DFT results

PBE gives orthorhombic nickel palladium silicide (NiPdSi2) in Pmn2_1, #31 (on the lattice of PtPdSi2) a calculated bandgap of 0.0 eV.

PBEsol gives monoclinic ordered Hf0.4Zr0.6N in C2/m, #12 an a-axis length of 10.64 Å, a lattice parameter b of 3.199 Å, a c-axis lattice parameter of 7.845 Å, a density ρ of 10.02 g cm⁻³, a mean nearest-neighbour distance of 2.242 Å and a lattice parameter β (conventional cell) of 119.6 degrees.

LDA gives wurtzite BP (+1% biaxial strain in the (0001) plane) a lowest optical phonon frequency at Γ (imaginary shown as negative) of 216.7 cm⁻¹.

PET-MAD-S 1.6 (machine-learned potential) predicts that CuPt-ordered GaP0.5As0.5 (+1.5% biaxial strain in the (0001) plane) has a lowest optical phonon frequency at Γ (imaginary shown as negative) of 70.80 cm⁻¹.

PBE gives CsSrBr3 in P1 (at 4 GPa) (remark: doubtful) a reciprocal of the direction-averaged inverse hole effective mass of 1.405 m_0.

PBEsol gives hexagonal aluminum germanide (Al3Ge) in P6_3/mmc, #194 an electronic DOS in a window of about ±0.2 eV centered on the Fermi energy of 0.464 states/eV per atom.

r2SCAN gives MnTe in P63/mmc (at 1 GPa) a net magnetization of 0.0 μB per atom.

PET-OMat-S (machine-learned potential) predicts that tetragonal O4SiZn2 in I-42m, #121 has a shear modulus (VRH average) of 36.10 GPa, a Hill-averaged Young's modulus of 96.68 GPa, an elastic constant C11 of 133.2 GPa, an elastic constant C12 of 79.63 GPa, an elastic constant C13 of 87.97 GPa and an elastic constant C33 of 123.0 GPa.

PBEsol predicts that trigonal C3Si2Ti in P3m1, #156 (-1.5% biaxial strain in the (0001) plane) has a strain energy of 7.157 meV per atom and a mean biaxial stress (tension positive) of -7.052 GPa.

PET-OMat-S (machine-learned potential) gives tetragonal ordered InP0.5As0.5 in P-4m2, #115 (+2.25% uniaxial strain along [001]) (remark: without LO-TO splitting) a highest optical phonon frequency at Γ of 279 cm⁻¹.

r2SCAN predicts that In2GaP3 in Imm2 has an a-axis length of 4.058 Å, a lattice parameter b of 12.20 Å, a c-axis lattice parameter of 5.767 Å, a density ρ of 4.565 g cm⁻³, a mean nearest-neighbour distance of 2.428 Å and a shortest Ga–neighbor distance in the first coordination shell of 2.361 Å.

PBEsol gives monoclinic ordered Sn0.25Ge0.125Si0.625 in Cm, #8 (+2% uniaxial strain along [100], other dimensions held) a strain energy of 3.685 meV per atom and a σ_uniaxial (tensile > 0) of 2.581 GPa.

LDA gives HfVPtTe6 in P3m1 (+1.5% biaxial strain in the (0001) plane) a calculated bandgap of 0.0 eV.

PBEsol gives Na2Ag3Cl5 in C2/m (-2% biaxial strain in the (100) plane) a calculated minimum vertical band gap of 1.671 eV.

SCAN gives ScGaB2N4 in P-42m (-0.8% uniaxial strain along [110]) a reciprocal of the direction-averaged inverse hole effective mass of 1.234 m_0, a strain energy of 0.641 meV per atom and a σ_uniaxial (tensile > 0) of -2.939 GPa.

PBE predicts that monoclinic aluminum tin tungsten oxide (Al2SnWO8) in Cm, #8 (+2.25% shear strain between [100] and [010]) has a mean nearest-neighbour distance of 1.852 Å, a shortest O–neighbor distance in the first coordination shell of 1.721 Å and a first-shell O bond distance (max.) of 2.149 Å.

PBEsol predicts that hexagonal B2V has an average volume per atom of 8 Å³/atom. Experimentally, it has a volume of 7.82 Å³/atom (diffraction).

PET-MAD-S 1.6 (machine-learned potential) predicts that tetragonal Cl2F2PbSn in P4mm, #99 has a formation enthalpy of -1.9 eV atom⁻¹.

SevenNet-l3i5 (machine-learned potential) gives monoclinic iron cobalt nickel boride (FeCoNi2B4) in Pm, #6 a K_0 of 263 GPa.

PBE predicts that rhombohedral ordered In1.5Ga0.5O3 in R3, #146 (-1.2% biaxial strain in the (0001) plane) has a strain component in the direction normal to (0001) of 1.122 %.

PET-OMat-S (machine-learned potential) gives trigonal C2NbSi in P3m1, #156 (-2.4% biaxial strain in the (0001) plane) a strain energy of 15.92 meV per atom and a mean biaxial stress (tension positive) of -8.691 GPa.

GFN1-xTB (tight binding) predicts that rhombohedral gallium aluminum phosphide (Ga4Al3P7) in R3m, #160 has a lowest optical phonon frequency at Γ (imaginary shown as negative) of 41.94 cm⁻¹.

PBE+D3(BJ) predicts that WMoS3Te in P3m1 (+0.75% shear strain between [1-100] and [0001]) (remark: doubtful) has a m_e* of 0.58 m_0.

PBE predicts that orthorhombic Ni3Pd intermetallic in Cmmm, #65 (at 8 GPa) (remark: doubtful: the average over energy may be far from the value at the Fermi level itself, and can even change the other way) has an electronic DOS in a window of about ±0.2 eV centered on the Fermi energy of 1.390 states/eV per atom.

PBE gives orthorhombic ordered In0.5Al0.5BP2 in Amm2, #38 (+2% uniaxial strain along [001]) a reciprocal of the direction-averaged inverse hole effective mass of 0.278 m_0, a strain energy of 3.621 meV per atom and a σ_uniaxial (tensile > 0) of 3.479 GPa.

PBEsol gives hcp Ta in P63/mmc an average volume per atom of 18 Å³/atom. As measured, Ta (P-421m) has a volume of 18.44 Å³/atom (295 K, diffraction).

MACE-MPA-0 (machine-learned potential) gives orthorhombic cadmium cobalt oxide (CdCoO2) in Cmmm, #65 a Θ_D (elastic) of 399.9 K.

LAK gives trigonal AlBN2 in P3m1, #156 an average volume per atom of 8 Å³/atom.

SevenNet-l3i5 (machine-learned potential) predicts that Ni2Si3 in P-3m1 has a formation enthalpy of -0.3 eV atom⁻¹.

r2SCAN predicts that In4GaBP6 in Cm (remark: doubtful: the result may have an error that comes from the set-up or the analysis) has a first-shell ⟨d⟩ at the P site of 2.415 Å.

PET-MAD-S 1.6 (machine-learned potential) predicts that Pt2CuAl in P4/mmm (-1% biaxial strain in the (100) plane) has a strain energy of 2.500 meV per atom and a mean biaxial stress (tension positive) of -2.933 GPa.

MACE-MPA-0 (machine-learned potential) gives monoclinic PtNi3Al4 intermetallic in Pm, #6 a formation enthalpy of -0.7 eV atom⁻¹.